When LuInSe2 (space group R-3m) is calculated with r²SCAN, the Debye temperature ΘD from the average sound velocity is 208.5 K. We ran PBEsol on SrHOI (space group C2/m) and found that its Debye temperature ΘD from the average sound velocity is 166.1 K. When Pd2Ag (space group I4/mmm) is calculated with r²SCAN, the Debye temperature ΘD from the average sound velocity is 283.9 K. When Tl2CdSiS4 (space group I-42m) (cell parameters taken from Tl2CdGeS4) is calculated with r²SCAN, the Debye temperature ΘD from the average sound velocity is 165.8 K. We ran PBEsol on CdHfN2 (space group P3m1) and found that its Debye temperature ΘD from the average sound velocity is 356.1 K. When RaSnCl6 (space group R-3) is calculated with PBEsol, the Debye temperature ΘD from the average sound velocity is 181.1 K. We ran PBEsol on Y3Ni4Si4 (space group Immm) and found that its Debye temperature ΘD from the average sound velocity is 502.7 K. We ran rigid-ion Morse (force field) on anatase-type tin dioxide (space group I41/amd) and found that its Debye temperature ΘD from the average sound velocity is 459.9 K. In the lab, SnO2 (P42/mnm) shows a Debye temperature of 555 K (single crystal, from elastic constants, from ultrasonic elastic constants). When Ca3SeO6 (space group R-3) is calculated with PBEsol, the Debye temperature ΘD from the average sound velocity is 544.5 K. We ran r²SCAN on SnPd2Cu (space group P4/mmm) and found that its Debye temperature ΘD from the average sound velocity is 289.6 K. We ran PBEsol on Ni6Al5Pb (space group Cmmm) and found that its Debye temperature ΘD from the average sound velocity is 381.8 K. We ran PBEsol on Sr2AgAl (space group P21/m) and found that its Debye temperature ΘD from the average sound velocity is 164.8 K.